DFT results

tetragonal SrMg2P2 in I4/mmm, lattice parameters set to BaMg2P2 values | DFT-LDA | direction-averaged hole mass mh (harmonic mean): 0.504 m₀
tetragonal Sr2PdAg in P4/mmm | OFR2 | average DOS within approximately ±0.2 eV of the Fermi level: 0.499 states/eV per atom | ⟨vF⟩: 5.659 10⁵ m/s
rhombohedral TiRhCoGe in R3m | HSE | calculated energy band gap: 0.93 eV
rhombohedral MgZnSe2 in R3m, biaxially strained by +1.6% in the (10-10) plane | HSE | calculated energy band gap: 2.52 eV
monoclinic BaSn2O3 in C2/c | HSE | lattice parameter along the a axis: 5.716 angstrom | lattice parameter b: 10.85 angstrom | cell parameter along the c axis: 8.136 angstrom | mass density: 5.567 g/cc | average nearest-neighbor distance ⟨dNN⟩: 2.159 angstrom | conventional-cell β: 90.77 degrees
orthorhombic WGeO4 in Pnna, biaxially strained by -1% in the (001) plane | GGA-PBEsol | strain energy Es: 1.635 meV per atom | average in-plane stress (tensile positive): -1.861 GPa
tetragonal EuCo4As3 in P4/mmm | HSE | net spin moment: 0.86 μB/atom
cubic Zr6AgAu in Pm-3, lattice parameters set to Ti6AgAu values | MS2 | calculated energy band gap: 0.00 eV
triclinic Ti2VTe4 in P-1, biaxially strained by +1.6% in the (001) plane | r²SCAN (remark: doubtful) | atomic volume: 25.6 Å³/atom
Lu2Co3NiSi4 in C222 | BEEF-vdW | average DOS within approximately ±0.4 eV of the Fermi level: 0.640 states/eV per atom
CsBi4Te6 in C2/m, +2% biaxial strain in the (100) plane | PET-OMAD-S (machine-learned potential) | atomic volume: 37.2 Å³/atom [observed: unstrained CsBi4Te6 (C2/m): volume 36.49 Å³/atom (293 K, diffraction)]
cubic MgHf3N4 in Pm-3m | GGA-PBEsol | atomic volume: 11.1 Å³/atom
Mg6MnAs2 in P-62m, +1.5% uniaxial strain along [0001], other dimensions held | GGA-PBEsol | average DOS within approximately ±0.2 eV of the Fermi level: 0.596 states/eV per atom | spin polarization around the Fermi energy: -50.32 % | maximum site-projected spin moment: 3.429 μ_B | E_MAE (easy axis > 0): -0.003 meV per atom | magnetocrystalline anisotropy constant K (K > 0 for an easy axis): -0.026 MJ/m³ | orbital magnetic moment of the most magnetic element: 0.031 μ_B
orthorhombic Cu3Au2AgPb2 in Amm2 | PET-OMat-S (machine-learned potential) | atomic volume: 19.4 Å³/atom
trigonal Ta3Nb2CrC6 in P3m1, -4.5% [1-100] uniaxial strain | GGA-PBEsol | average DOS within approximately ±0.4 eV of the Fermi level: 0.406 states/eV per atom | spin polarization around the Fermi energy: 15.44 % | maximum site-projected spin moment: 1.476 μ_B | strain energy Es: 33.77 meV per atom | uniaxial normal stress (compression negative): -22.55 GPa
Sr2Pt4AgSb3 in P-4m2, -4.5% uniaxial strain along [001], other dimensions held | r²SCAN (remark: doubtful) | average DOS within approximately ±0.2 eV of the Fermi level: 0.345 states/eV per atom
orthorhombic Pb3CdSSe3 in Imm2, -1% [100] uniaxial strain | HSE | calculated energy band gap: 1.22 eV
Ti3VSe8 in P-3m1 | BEEF-vdW | average DOS within approximately ±0.4 eV of the Fermi level: 0.478 states/eV per atom | spin polarization around the Fermi energy: 27.01 % | maximum site-projected spin moment: 1.196 μ_B
trigonal RbCs5As2 in P3m1 | r²SCAN | ΔEf: -0.40 eV per atom
trigonal W3ZrS7Te in P3m1, under biaxial strain of +1.6% in the (0001) plane, other dimensions fixed | r2SCAN+D3(BJ) | calculated energy band gap: 0.00 eV
Rh6CoNiAl8 in I4/mmm | HSE | atomic volume: 12.7 Å³/atom
monoclinic Co5Pd2 in C2/m | SevenNet-0 (machine-learned potential) | Voigt–Reuss–Hill shear modulus: 36.59 GPa | polycrystalline Young's modulus (Hill): 102.2 GPa | Hill-averaged Poisson ratio: 0.396 | isotropic aggregate VP: 4.678 km s⁻¹ | transverse acoustic velocity vT in polycrystalline form: 1.942 km s⁻¹ | Debye characteristic temperature from elastic data: 282.6 K
cubic Cu3P in Pm-3m | HSE | atomic volume: 21.4 Å³/atom [observed: Cu3P (P63cm): volume 12.61 Å³/atom (diffraction)]
monoclinic Co2Ag3Al2 in C2/m | GGA-PBEsol | ΔEf: -0.03 eV per atom